Simulation summary

## rhombohedral Sr3MoO6 (R-3, no. 148), interstitial H (H_i)
derived from HSE06, and from the study of a defect (r2SCAN, against HSE06's band edges, with one trapped carrier's self-interaction removed), and from the study of a defect (r2SCAN, against HSE06's band edges) results
defect formation energy of hydrogen in the +1 charge state at the hydrogen donor transition level: 0.50 eV

## tetragonal SrZnSi (I4_1md, no. 109)
r2SCAN meta-GGA results
crystal density: 4.25 g/cc
energy above the lowest-energy combination of other phases: 82 meV per atom
E_coh: 3.08 eV atom⁻¹
Fermi-level density of states: 0.38 per eV per atom
lab value: SrZnSi (Ni2In type, P63/mmc): density 4.13 g/cm³ (direct density measurement)

## tetragonal Cs3K3Mg5F16 (I4mm, no. 107)
HSE06 hybrid DFT results
theoretical minimum direct band gap: 8.74 eV

## BaNb2O6 (P-3)
r2SCAN meta-GGA results
volume per atom: 15.7 Å³/atom
lab value: BaNb2O6 (P21/c): volume 13.86 Å³/atom (diffraction)

## GdIn6GaSe20 (P1)
r2SCAN+rVV10 results
shear modulus G: 8 GPa
Young's modulus (Y): 22 GPa

## defect chalcopyrite CdAl2S4 (I-4)
HSEsol results
theoretical minimum direct band gap: 4.01 eV
crystal density: 3.16 g/cc
energy above the lowest-energy combination of other phases: 22 meV per atom
lab value: band gap 4.2 eV (tetragonal, approximate), density 3.06 g/cm³ (thiogallate)

## TaNbC (Pca21)
r2SCAN meta-GGA results
bulk modulus B: 265 GPa

## tetragonal BaCu2O4 (P4/mbm, no. 127)
r2SCAN+U results
shear modulus G: 24 GPa
Young's modulus (Y): 64 GPa

## Ca2Pd3Ag14 (R-3m)
RPBE results
remark: −0.21 eV on another face
DFT (RPBE) adsorption energy for O*: 0.72 eV

## ThMo2O8 (P4/nnc)
HSE06 hybrid DFT results
theoretical minimum direct band gap: 5.24 eV
theoretical electronic band gap E_g with SOC included: 5.22 eV

## trigonal La2WO6 (P321, no. 150)
r2SCAN+U results
magnetic moment: 0.00 μB/atom

## monoclinic Mg2ZnO3 (C2/c, no. 15)
r2SCAN+rVV10 results
crystal density: 4.79 g/cc
energy above the lowest-energy combination of other phases: 23 meV per atom
E_coh: 4.86 eV atom⁻¹